DFT results

Formula  Symmetry  System  experiment  Theory  Remark  Volume [Å^3/atom]
NaNbO3  R3m  +0.75% biaxial strain in the (0001) plane  unstrained NaNbO3 (Pbcm): volume 11.89 Å³/atom (diffraction)  PW91  -  13
AlBNP  Cm  -  -  PBEsol  -  12
GeSi2O6  C222  +1% uniaxial strain along [100]  -  PBEsol  -  15
ScAgO2  R-3m  -  -  PET-OMat-S (machine-learned potential)  -  13
TiSrO3  Amm2  +1% (010) biaxial strain  unstrained TiSrO3 (Pm-3m): volume 11.85 Å³/atom (diffraction)  rigid-ion Morse (force field)  doubtful  12
MoRuK2O6  P4/mmm  -  -  PBE  -  12
InAu4Sb  F-43m  at a pressure of 6 GPa  -  SCAN  -  19
trigonal Se  P3221  -  volume 27.10 Å³/atom (diffraction)  PBE+D3  -  26
Al6WTa  P4/mmm  -  -  EAM (force field)  -  17
Al2In4P5Sb  Pm  -  -  PBEsol  -  25
CdZnO2  R3m  -1% biaxial strain in the (11-20) plane  -  PBE+D4  -  14
Zn7S4Se3  R3m  -  -  PET-OMAD-S+D3(BJ) (machine-learned potential)  -  20
IrMoTi2Si4  Pm  -  -  PET-MAD-S 1.6 (machine-learned potential)  -  14
GaCuF2Cl2  P4mm  -  -  LDA  -  15
Ti3ZrO8  P-4m2  -2.4% (001) biaxial strain  -  GFN1-xTB (tight binding)  -  11
NiHfSi  F-43m  -1.5% (001) biaxial strain  -  SevenNet-0 (machine-learned potential)  -  16
ZrHfO4  C2/m  ordered, space group C2/m, 75% unlike pairs  -  PET-OMAD-S (machine-learned potential)  -  14
GaAl2As3  P3m1  -  -  GFN1-xTB (tight binding)  -  22
NiCoO2  P2/m  +2.4% (001) biaxial strain  -  LDA  -  9
wurtzite ZnO  -  -  volume 11.90 Å³/atom (298 K, diffraction)  PBEsol  -  12
orthorhombic MgSiN2  Pna2_1  uniaxial strain ∥ [100]: +1%  -  PBE  -  11
NbCuP2  R-3m  -  -  PET-MAD-S 1.6 (machine-learned potential)  doubtful: it relaxed to a cell whose proportions differ from the given one's by over 8%  16
Pd2GeSi  Pmn2_1  -  -  PET-OMat-S (machine-learned potential)  -  16
Nb2Fe2Hg2O9  P-3c1  -  -  PBE+U  -  14